Simulation summary

Compound	Symmetry	Case	experiment	Functional	Remark	Result
IrCo₂Mn₃Ge₆	Cmmm	-	-	PET-OMat-S (machine-learned potential)	-	V/N 15 Å^3/atom
Co₂RuTa	P4/mmm	-	-	DFT-PBE	-	lowest zone-center optical phonon frequency (negative if imaginary) 134.7 cm⁻¹
zincblende AlN	-	ε_[111] = +0.75%, uniaxial	unstrained AlN (P63mc): volume = 10.43 Å³/atom (diffraction)	PET-OMat-S (machine-learned potential)	-	V/N 11 Å^3/atom
Fe₃Mn₂	C2/m	-	-	MACE-MPA-0 (machine-learned potential)	-	arithmetic mean of the Voigt and Reuss shear moduli 78.34 GPa; Young's modulus E in the Hill approximation 187.4 GPa; ν (Hill average) 0.196; polycrystalline longitudinal sound velocity 4.981 km s⁻¹; transverse sound velocity vt of the polycrystalline aggregate 3.063 km s⁻¹; θD^el 452.0 K
Rb4TiPtBr12	P-3m1	-	-	DFT-HSE06	-	calculated energy band gap 2.4 eV
SnZrS₄	-	two-dimensional (2D) nanosheet, lattice fixed to that of ZrSnSe₄	-	DFT-r2SCAN	-	calculated Eg (direct) 1.119 eV
Al₂Ga₅InSe₈	P3m1	-	-	HSE06@PBE	-	calculated energy band gap 1.6 eV
In₂ScYN₄	P1	-	-	DFT (LDA)	-	V/N 12 Å^3/atom
Cd₈SSeTe₆	Pmm2	-	-	PBE+D4	doubtful: it includes the strain energy of another functional's geometry	heat of formation -0.4 eV/atom
NiAs-type MoN	P63/mmc	+1% uniaxial strain along [1-100]	unstrained MoN (P63mc): volume = 10.01 Å³/atom (diffraction)	PET-OMAD-S (machine-learned potential)	-	V/N 10 Å^3/atom
Bi₂Th	P4/nmm	-	-	DFT-PBEsol	-	second-order elastic constant C44 20.56 GPa; ν (Hill average) 0.318; polycrystalline longitudinal sound velocity 3.099 km s⁻¹; transverse sound velocity vt of the polycrystalline aggregate 1.600 km s⁻¹; θD^el 169.8 K
AlCo₄Ta	P3̄m1	ferromagnetic	-	DFT-PBE	-	V/N 12 Å^3/atom
ordered Mg₀.₅Zn₀.₅O	Cm	ordered variant in P3m1	Mg0.5Zn0.5O (alloy, P63mc): band gap = 4.5 eV (film)	DFT-PBE	-	calculated energy band gap 1.7 eV
CaSr₂F₆	Immm	under 10 GPa	-	DFT-PBEsol	-	unit cell dimension a 3.860 Å; b 5.474 Å; unit-cell edge length c 11.54 Å; density ρ 4.484 g/cm³; average distance from each atom to its closest neighbor 2.316 Å; shortest F nearest-neighbour distance 2.286 Å
Sn₃MnTe₄	Pm3̄m	-	-	DFT-r2SCAN	-	net spin moment 0.0 μB per atom
L12 Pt₃Ti	-	-	-	DFT-PBE	-	arithmetic mean of the Voigt and Reuss shear moduli 110.3 GPa; Young's modulus E in the Hill approximation 286.4 GPa; second-order elastic constant C11 341.2 GPa; second-order elastic constant C12 183.9 GPa; second-order elastic constant C44 138.3 GPa; directionally averaged bare plasma frequency 2.405 eV